Computed values

orthorhombic silicon monophosphide
functional: revPBE+D3
cell parameter a: 3.478 Å
cell length b: 20.292 Å
unit-cell parameter c: 12.695 Å
observed: a = 3.526, b = 20.563, c = 13.666 Å (293 K, diffraction, on the paper's own axes)

Cs₅P₅Se₁₂ (P-4, tetragonal)
functional: r²SCAN+D3
cell parameter a: 13.920 Å
unit-cell parameter c: 7.542 Å
observed: a = 13.968, c = 7.546 Å (292 K, diffraction)

1T-platinum disulphide
functional: DFT-PBE
remark: it relaxed far from the starting structure
cell parameter a: 3.577 Å
unit-cell parameter c: 6.494 Å
observed: a = 3.544, c = 5.029 Å (CdI2 type)

Mn5Si3-type Y₅Si₃
functional: B3LYP
cell parameter a: 8.489 Å
unit-cell parameter c: 6.474 Å
observed: a = 8.429, c = 6.352 Å (Mn5Si3 type)

Bi3O4Cl (C2/c)
functional: DFT-PBEsol
cell parameter a: 19.150 Å
cell length b: 5.667 Å
unit-cell parameter c: 5.679 Å
∠(a, c): 107.08 deg

Cs2NaBiCl6 (Fm-3m)
functional: DFT-PBEsol
cell parameter a: 10.812 Å
observed: a = 10.839 Å (cubic double perovskite, single crystal, 300 K, X-ray diffraction)

hexagonal titanium diboride
functional: DFT (LDA)
cell parameter a: 2.994 Å
unit-cell parameter c: 3.159 Å
observed: a = 3.026, c = 3.213 Å (AlB2 type (C32), X-ray diffraction)

cesium erbium zinc telluride (CsErZnTe₃) (Cmcm, orthorhombic)
functional: r²SCAN+D3
cell parameter a: 4.355 Å
cell length b: 16.809 Å
unit-cell parameter c: 11.544 Å
observed: a = 4.36, b = 16.706, c = 11.534 Å (153 K, diffraction, on the paper's own axes)

B20 iron monogermanide (P2₁3, cubic)
functional: DFT-PBE
cell parameter a: 4.663 Å
observed: a = 4.7 Å (cubic B20)

orthorhombic iron disilicide
functional: DFT-PBE
cell parameter a: 9.873 Å
cell length b: 7.770 Å
unit-cell parameter c: 7.817 Å
observed: a = 9.879, b = 7.801, c = 7.837 Å (polycrystal, 295 K, powder X-ray diffraction, on the paper's own axes)

HgCr2S4 (Fd-3m)
functional: BLYP
cell parameter a: 10.543 Å
observed: a = 10.206 Å (spinel)

NaSc(SeO₃)₂ (Pnma, orthorhombic)
functional: BEEF-vdW
cell parameter a: 13.039 Å
cell length b: 5.578 Å
unit-cell parameter c: 8.361 Å
observed: a = 12.807, b = 5.465, c = 8.141 Å (298 K, diffraction, on the paper's own axes)

γ′-trinickel aluminide
functional: DFT-HSE06
cell parameter a: 3.542 Å
observed: a = 3.57 Å (L1_2 (γ'), 298 K, stoichiometric)

rubidium silver vanadium sulfide (Rb₂AgVS₄) (Fddd, orthorhombic)
functional: optB86b-vdW
cell parameter a: 5.771 Å
cell length b: 13.246 Å
unit-cell parameter c: 22.916 Å
observed: a = 5.82, b = 13.359, c = 23.184 Å (diffraction, on the paper's own axes)

nitrate of potash phase II
functional: r²SCAN+D3
cell parameter a: 6.130 Å
cell length b: 5.398 Å
unit-cell parameter c: 9.147 Å
observed: a = 5.41 Å (oP20, on the paper's own axes)

α-manganous sulfate
functional: DFT-PBE
cell parameter a: 5.336 Å
cell length b: 8.199 Å
unit-cell parameter c: 6.917 Å
observed: a = 5.267, b = 8.046, c = 6.848 Å (diffraction, on the paper's own axes)